Calculated properties

Within LAK, trigonal TiSiC2 [P3m1, #156] is found to have a calculated largest gap near EF of 0.787 eV and a calculated gap between the highest occupied and lowest unoccupied levels of 0.787 eV. Within PBEsol, a neutral Al-on-Nb antisite in AlNbO4 [I-4m2] (30-atom cell) is found to have a calculated largest gap near EF of 2.282 eV and a calculated gap between the highest occupied and lowest unoccupied levels of 0.120 eV. A neutral Ga_Zn center in rhombohedral InGaZnO4 (IGZO) [R3m, #160] (supercell size: 28 atoms) was studied in vdW-DF-cx, where its calculated largest gap near EF equals 1.516 eV and its calculated gap between the highest occupied and lowest unoccupied levels equals 0.000 eV. In experiments on undoped InGaZnO4 (R-3m), the band gap is 3.5 eV (single crystal). Within PBEsol, a Zn_Al center (site 1 of 5) in trigonal indium aluminum nitride (InAl5N6) [P3m1, #156] (substituted fraction x = 1/20) is found to have a calculated largest gap near EF of 1.450 eV and a calculated gap between the highest occupied and lowest unoccupied levels of 0.000 eV. Within LDA, Sn substituting for In in a sheet of BiInS3 (1 in 7) is found to have a calculated largest gap near EF of 0.929 eV and a calculated gap between the highest occupied and lowest unoccupied levels of 0.100 eV. triclinic MnBi2Se2Te2 [P1, #1] was studied in PBE+D3(BJ), where its calculated largest gap near EF equals 0.573 eV and its calculated gap between the highest occupied and lowest unoccupied levels equals 0.573 eV. Within HSE03, a neutral Ge_Si center (site 5 of 5) in orthorhombic SiGe [Imm2, #44] (supercell size: 30 atoms) is found to have a calculated largest gap near EF of 0.767 eV and a calculated gap between the highest occupied and lowest unoccupied levels of 0.767 eV. As measured, Si0.5Ge0.5 (alloy, amorphous) has an optical gap of 1.43 eV (film, hydrogenated a-Si,Ge:H, about 50 at.% Ge, magnetron sputtered, Tauc plot). Within HSE06@PBE, CdI2-type magnesium dichloride (+1% biaxial strain in the (0001) plane) is found to have a calculated largest gap near EF of 6.571 eV and a calculated gap between the highest occupied and lowest unoccupied levels of 6.571 eV. Measurements on unstrained MgCl2 (R-3m) find a band gap of 9.2 eV. A neutral V_Se center (site 3 of 3) in monoclinic Se5S [C2, #5] (supercell size: 36 atoms) was studied in LDA, where its calculated largest gap near EF equals 0.305 eV and its calculated gap between the highest occupied and lowest unoccupied levels equals 0.000 eV. An In_Si center in rhombohedral GeSiC2 [R3m, #160] (substituted fraction x = 1/7) was studied in GFN1-xTB (tight binding), where its calculated largest gap near EF equals 0.772 eV and its calculated gap between the highest occupied and lowest unoccupied levels equals 0.000 eV. Within HSE06@PBE, orthorhombic HfSnGe2O8 [Cmm2, #35] is found to have a calculated largest gap near EF of 3.665 eV and a calculated gap between the highest occupied and lowest unoccupied levels of 3.665 eV. Within r2SCAN, a neutral H vacancy in SrHBr [P4/nmm] (24-atom cell) is found to have a calculated largest gap near EF of 2.736 eV and a calculated gap between the highest occupied and lowest unoccupied levels of 1.277 eV. Within LDA, hexagonal tungsten molybdenum telluride (WMoTe4) [P-6m2, #187] is found to have a calculated largest gap near EF of 0.678 eV and a calculated gap between the highest occupied and lowest unoccupied levels of 0.678 eV. Within revPBE+D3(BJ), a sheet of GaSe (under -0.8% of biaxial strain in its plane) is found to have a calculated largest gap near EF of 2.393 eV and a calculated gap between the highest occupied and lowest unoccupied levels of 2.393 eV. An In_Si center (6-fold site) in rhombohedral Ge2SiN4 [R3m, #160] (substituted fraction x = 1/4) was studied in PBE (remark: doubtful: the moment doesn't fit the electron count, so bands are partly filled on this k-mesh), where its calculated largest gap near EF equals 1.562 eV and its calculated gap between the highest occupied and lowest unoccupied levels equals 0.000 eV. trigonal gallium aluminum nitride (GaAl3N4) [P3m1, #156] was studied in PBEsol, where its calculated largest gap near EF equals 3.300 eV and its calculated gap between the highest occupied and lowest unoccupied levels equals 3.300 eV. Experimentally, Al0.75Ga0.25N (alloy, wurtzite, P63mc) has a band gap of 5.25 eV (film, 300 K, deep-UV photoluminescence). beta-germanium(IV) nitride was studied in HSE06@PBE, where its calculated largest gap near EF equals 3.882 eV and its calculated gap between the highest occupied and lowest unoccupied levels equals 3.882 eV. monoclinic InGaPAs [Cm, #8] was studied in HSE06+D3(BJ), where its calculated largest gap near EF equals 0.870 eV and its calculated gap between the highest occupied and lowest unoccupied levels equals 0.870 eV. A neutral V_Sn center in vacancy-ordered double perovskite cesium tin(IV) bromide [Fm-3m, #225] (supercell size: 36 atoms) was studied in PBE (remark: doubtful: the run may have ended in a false, metastable or unconverged electronic or spin state), where its calculated largest gap near EF equals 0.582 eV and its calculated gap between the highest occupied and lowest unoccupied levels equals 0.582 eV. Within PBE, a Bi_Se center (site 1 of 5) in triclinic TeSe5 [P1, #1] (substituted fraction x = 1/25) is found to have a calculated largest gap near EF of 0.478 eV and a calculated gap between the highest occupied and lowest unoccupied levels of 0.000 eV. Within PBE0, zinc-blende gallium antimonide [F-43m, #216] is found to have a calculated largest gap near EF of 1.387 eV and a calculated gap between the highest occupied and lowest unoccupied levels of 1.387 eV. In experiments on GaSb (F-43m), the band gap is 0.72 eV (zinc blende, 300 K, optical absorption). orthorhombic indium aluminum phosphide (InAlP2) [Pmc21, #26] was studied in r2SCAN+rVV10, where its calculated largest gap near EF equals 1.755 eV and its calculated gap between the highest occupied and lowest unoccupied levels equals 1.755 eV. When In0.5Al0.5P (zincblende random alloy, F-43m) is measured, the smallest direct gap is 2.6 eV (film, low-temperature optical absorption). P2-type sodium cobalt oxide was studied in LDA, where its calculated largest gap near EF equals 0.692 eV and its calculated gap between the highest occupied and lowest unoccupied levels equals 0.692 eV. Within HSE06, a neutral V_Ti center in monoclinic HfTiO4 (hafnium titanate) [P21, #4] (supercell size: 24 atoms) is found to have a calculated largest gap near EF of 1.797 eV, a calculated gap between the highest occupied and lowest unoccupied levels of 0.493 eV, a total spin magnetic moment of the cell of 4 μB and a largest atomic spin magnetic moment of 0.864 μB. When HfTiO4 (orthorhombic, Pbcn) is measured, the optical gap is 3.42 eV (film, annealed, indirect allowed transition, XPS Hf:Ti 0.38:0.62, optical absorption). Within rev-vdW-DF2, trigonal W3MoSe4Te4 [P3m1, #156] is found to have a calculated largest gap near EF of 0.218 eV and a calculated gap between the highest occupied and lowest unoccupied levels of 0.218 eV. A neutral Y_La center in rhombohedral lanthanum yttrium aluminum oxide (LaYAl2O6) [R32, #155] (supercell size: 40 atoms) was studied in revTPSS, where its calculated largest gap near EF equals 4.825 eV and its calculated gap between the highest occupied and lowest unoccupied levels equals 4.825 eV. Within RPBE, a neutral I_i center in rhombohedral BaSrPI [R3m, #160] (supercell size: 28 atoms) is found to have a calculated largest gap near EF of 0.787 eV and a calculated gap between the highest occupied and lowest unoccupied levels of 0.000 eV. A B_C center (site 1 of 3) in tetragonal SiC7 [P-42m, #111] (+0.8% biaxial strain in the (001) plane, 1/28 doping) was studied in LDA, where its calculated largest gap near EF equals 1.792 eV and its calculated gap between the highest occupied and lowest unoccupied levels equals 0.000 eV. tetragonal lanthanum oxychloride was studied in r2SCAN+D3(BJ)-ATM, where its calculated largest gap near EF equals 4.529 eV and its calculated gap between the highest occupied and lowest unoccupied levels equals 4.529 eV. Within PBE+D3(BJ), hexagonal WSe2 (tungsten diselenide) [P63/mmc, #194] (-4.5% biaxial strain in the (0001) plane) is found to have a calculated largest gap near EF of 0.743 eV and a calculated gap between the highest occupied and lowest unoccupied levels of 0.743 eV. When unstrained WSe2 (2H, P63/mmc) is measured, the band gap is 1.2 eV (bulk, indirect). 2H-silicon carbide was studied in HSE06, where its calculated largest gap near EF equals 3.185 eV and its calculated gap between the highest occupied and lowest unoccupied levels equals 3.185 eV. Experimentally, it has a band gap of 3.2 eV (2H). Within HSE03, an atomically thin sheet of AlGa5Se3S3 is found to have a calculated largest gap near EF of 2.538 eV and a calculated gap between the highest occupied and lowest unoccupied levels of 2.538 eV.